Computed values

Crystal, Symmetry, Case, observed, Method, Result
Pb₂Bi₂Te₃Se₂, No. 164, -, -, HSE06 with spin-orbit coupling, "HSE06+SOC band gap 0.34 eV; E_inv (HSE06, negative for inverted bands) -0.42 eV; topologically nontrivial band gap calculated with HSE06 0.34 eV"
Ti₂Nb₇Ag₃Cd₄, No. 123, spin-orbit: if heavy, -, isotropic Eliashberg theory in r2SCAN, T_c (isotropic Migdal–Eliashberg) 11.1 K
ferruccite (NaBF4), Cmcm, -, volume 12.11 Å³/atom (diffraction), rev-vdW-DF2, V/N 12.0 Å³/atom
CaGeO3, R-3, -, "CaGeO3 (orthorhombic perovskite, Pnma): bulk modulus 194 GPa (single crystal, high-pressure single-crystal X-ray diffraction)", r2SCAN meta-GGA, K_0 159 GPa
Hf3V4O16, P-1, no spin, -, r2SCAN+U, K_0 141 GPa
Y₄Bi₃Te₃, No. 99, -, -, r2SCAN+rVV10, ΔH_f -1.27 eV/atom
Bi3Co3O11, Pn-3, (100) surface, -, r2SCAN meta-GGA, E_surf 0.81 J/m2
ZnBe₃Te₄, No. 31, -, -, r2SCAN meta-GGA, V/N 24.0 Å³/atom
MgTi₂N₃, No. 12, -, -, r2SCAN meta-GGA, ΔH_f -1.70 eV/atom
As3N, R-3m, -, -, TASK, computed band gap 0.00 eV
rhodium phosphate, No. 74, -, -, r2SCAN meta-GGA, K_0 125 GPa
Ir₂B, No. 11, -, -, r2SCAN meta-GGA, V/N 12.4 Å³/atom
Li₂BeSnTe₄, No. 82, -, -, "r2SCAN+rVV10 with the gap of HSE06, with independent particles", film extinction coefficient at 248 nm 1.58; n_film(248 nm) 2.78
Be₅CO₅, No. 44, -, -, r2SCAN meta-GGA, ΔH_f -2.47 eV/atom
ScWN₂, No. 194, -, -, r2SCAN meta-GGA, computed band gap 0.00 eV
CaCdSi, No. 216, temperature: 300, -, r2SCAN+rVV10, "lattice thermal conductivity along the most conductive direction at 300 K (BTE, r2SCAN) 4.38 W m⁻¹ K⁻¹; average LTC at 300 K excluding isotope scattering, from r2SCAN Boltzmann transport calculations 4.45 W m⁻¹ K⁻¹; relative weight of four-phonon processes in the scattering of heat-conducting phonons at 300 K from r2SCAN with van der Waals interactions 10 %; phonon mean free path at 50% cumulative lattice thermal conductivity at 300 K (BTE, r2SCAN) 104.2 nm; BTE-calculated LTC along the a axis at 300 K using r2SCAN 4.38 W m⁻¹ K⁻¹; b-axis lattice thermal conductivity at 300 K from the Boltzmann transport equation with r2SCAN 4.38 W m⁻¹ K⁻¹"
SrHg₃Ti₄O₁₂, No. 204, -, -, r2SCAN meta-GGA, K_0 204 GPa
germanium telluride, No. 36, -, "GeTe (R3m): optical gap 0.8 eV (crystalline, approximate absorption edge, probably Burstein-shifted above the true gap)", HSE06 with spin-orbit coupling, computed band gap 0.79 eV
orthorhombic SrNbO₃, -, "double counting: following, kelvin: 600, wavelength: 633", -, r2SCAN+DMFT at 600 K with no U on the anions, paramagnetic gap from the DMFT optics calculation 0.0 eV; DMFT-calculated reflectivity R at λ = 633 nm 51 %
NaGeN, P63mc, -, -, r2SCAN meta-GGA, K_0 78 GPa
Cr₄AlSiB₄, No. 10, -, -, r2SCAN meta-GGA, largest atomic magnetic moment 0.44 μ_B; saturation magnetisation μ_0M_s 0.01 T; modulus of the electron spin polarization P(E_F) 6 %
TaWMo₂, No. 225, spin-orbit: if heavy, -, "Ziman's formula (on r2SCAN's electron-phonon coupling, with PBEsol's spin-orbit correction)", "d ln ρ_e-ph/dT at T = 300 K (r2SCAN, SOC-corrected where applicable) 0.379 % per K"
moissanite-6H (silicon carbide), -, -, "SiC (cubic, F-43m): smallest direct gap 6.0 eV (300 K)", HSE06 hybrid DFT, computed smallest valence-to-conduction band separation at the same k-point 4.12 eV
Hf₅Si₃B, No. 193, (101̄0) facet, -, DFT (PBEsol), E_surf 2.05 J/m2
Hg3As2S6, P-3, -, -, r2SCAN+rVV10, V/N 25.6 Å³/atom
Ti₄B₂N₃, No. 164, spin-orbit: if heavy, -, "phonons alone in r2SCAN, at 300 K", "resistivity due to electron-phonon scattering at 300 K 27.83 uOhm cm; electron mean free path λ at 300 K (r2SCAN, with any SOC correction) 3.6 nm"
ScTiTaMoC4, P63mc, -, -, r2SCAN meta-GGA, ΔH_f -0.72 eV/atom
LiCuO2, C2/m, (10-1) surface, -, r2SCAN+U, IP 6.53 eV
Hf₂V₂O₉, No. 12, temperature: 300, -, Boltzmann equation in r2SCAN+U, "r2SCAN+U direction-averaged lattice thermal conductivity κ_L at 300 K 4.60 W m⁻¹ K⁻¹; smallest principal value of the lattice thermal conductivity tensor at 300 K from the Boltzmann transport equation with r²SCAN+U 4.51 W m⁻¹ K⁻¹; ratio of maximum to minimum directional lattice thermal conductivity at 300 K from the Boltzmann transport equation with r2SCAN+U 1.05; mean phonon Γ/ω (r2SCAN+U, 300 K) 2.8 %; wave-like tunneling fraction of the lattice thermal conductivity at 300 K from the Boltzmann transport equation with r2SCAN+U 8.50 %"
KI, Pm-3m, -, "KI (Fm-3m): shear modulus 6.21 GPa, Young's modulus 14 GPa", r2SCAN+rVV10, modulus of elasticity in shear 9 GPa; elastic modulus 22 GPa
Pd₅P₈S₂, No. 14, carriers: electrons, -, HSE06 hybrid DFT, HSE06 minimum direct CB1–CB2 splitting near the CBM 0.00 eV; smallest HSE06 direct gap between the first and second conduction bands near the band edge (up to 5 eV) 0.00 eV
SbAsTe₃, No. 12, "temperature: 600, bands: hse06, carriers: electrons, doping: 19", -, strained cells' stresses (r2SCAN+rVV10), longitudinal elastic constant supplied to AMSET 48 GPa